Calculations on a sheet of InGaS2 with PBEsol (remark: doubtful) yield an electron affinity χ of 4.2 eV. Calculations on WTiO5 (space group Pmm2, No. 25) (uniaxial [010] strain of -1.6%) with PBE yield a computed direct band gap of 0.488 eV. Calculations on HfSi2N4 (space group Pm) (on the lattice of GeSi2N4) with HSE06@PBE yield a computed bandgap energy of 3.5 eV. In the lab, ZrO2 (P21/c) shows a volume of 11.73 Å³/atom (298 K, diffraction). With PBEsol, we obtain for anatase-type ZrO2 a cell volume per atom of 14 Å3/atom. With MACE-MPA-0 (machine-learned potential), we obtain for AgNaSe (space group P4/nmm, No. 129) a bulk modulus K of 32 GPa. With PBEsol, we obtain for CaYb (space group Pmmn) (-0.75% uniaxial strain along [100]) a distance from Ca to its farthest first-shell neighbor of 3.823 Å and an average strain perpendicular to the loading direction of 0.238 %. Experiment gives unstrained TiC (Fm-3m) a shear modulus of 186 GPa (single crystal, 298 K), a Young's modulus of 450 GPa, a C11 of 500 GPa, a C12 of 113 GPa and a C44 of 175 GPa. Calculations on rock-salt TiC (keeping the TiN lattice) with PBE yield a density of states within about 0.2 eV of the Fermi energy of 0.144 states/eV per atom, a Voigt–Reuss–Hill shear modulus of 206.5 GPa, a VRH-averaged elastic modulus E of 508.9 GPa, a C11 of 656.5 GPa, a C12 of 146.9 GPa and a C44 of 179.4 GPa. Calculations on CsLiMnO3 (space group Cmcm) with r²SCAN yield a maximum local spin moment of 2.710 μ_B. Calculations on Zr2Hf3C2N3 (space group R3m, No. 160) (biaxial ε_∥ = -0.8%, (0001) plane) with PW91 yield a cell volume per atom of 12 Å3/atom. Measurements on GdCo5 (P6/mmm) find a volume of 14.12 Å³/atom (diffraction). With PBEsol, we obtain for GdCo5 (space group P6/mmm) a cell volume per atom of 13 Å3/atom. Calculations on Sr2MgWO6 (space group I4/m) with PBE yield an enthalpy of formation of -2.8 eV atom⁻¹. Calculations on Al2PAs (space group R3m, No. 160) with SevenNet-l3i5 (machine-learned potential) yield a cell volume per atom of 22 Å3/atom. With PBE, we obtain for VTaN2 (space group P-6, No. 174) (remark: doubtful) a density of states within about 0.4 eV of the Fermi energy of 0.255 states/eV per atom. Calculations on Zn4Te3S (space group Cm, No. 8) (uniaxial [010] strain of +3%) with CHGNet 0.3.0 (machine-learned potential) yield a cell volume per atom of 28 Å3/atom. When unstrained NbLaO4 (C2/c) is measured, the volume is 13.95 Å³/atom (diffraction). With PBE, we obtain for t-NbLaO4 (biaxial ε_∥ = +0.5%, (001) plane) a cell volume per atom of 15 Å3/atom. When YOF (rhombohedral, R-3m) is measured, the density is 5.23 g/cm³ (powder, X-ray density, X-ray diffraction). Calculations on cubic YOF (space group F-43m) with r²SCAN yield a ρ of 5.277 g/cm^3, a mean nearest-neighbour (NN) spacing of 2.331 Å, an a of 5.383 Å and a minimum nearest-neighbour distance for Y of 2.331 Å. With HSE06, we obtain for a 2D form of Sn2TiS6 a computed bandgap energy of 1.4 eV. In the lab, unstrained MoO3 (Pnma) shows a band gap of 2.9 eV. Calculations on MoO3 (space group Cmcm, No. 63) (biaxial ε_∥ = -2.4%, (010) plane) with LDA yield a computed bandgap energy of 0.0 eV. With PET-OMAD-S (machine-learned potential), we obtain for HgAuAgSiS4 (space group I-4, No. 82) a cell volume per atom of 22 Å3/atom. Calculations on Al2Ga5InTe8 (space group P3m1, No. 156) with PBE+D3(BJ) yield a cell volume per atom of 31 Å3/atom. With PBE, we obtain for Cd4Ni12PdTb6 (space group Im-3m, No. 229) an a of 9.235 Å. Calculations on Al2BiScO6 (space group R3, No. 146) (biaxial ε_∥ = +3%, (0001) plane) with HSE06 yield a computed bandgap energy of 4.1 eV. Calculations on 4H-SiC (space group P63mc) (started as P63mc (form 2)) with PET-MAD-S 1.6 (machine-learned potential) yield a relative energy vs. the Imm2 polymorph of -674.7 meV per atom. Experimentally, PbTe (Fm-3m) has a volume of 33.61 Å³/atom (298 K, diffraction). With PBEsol, we obtain for altaite (PbTe) a cell volume per atom of 33 Å3/atom.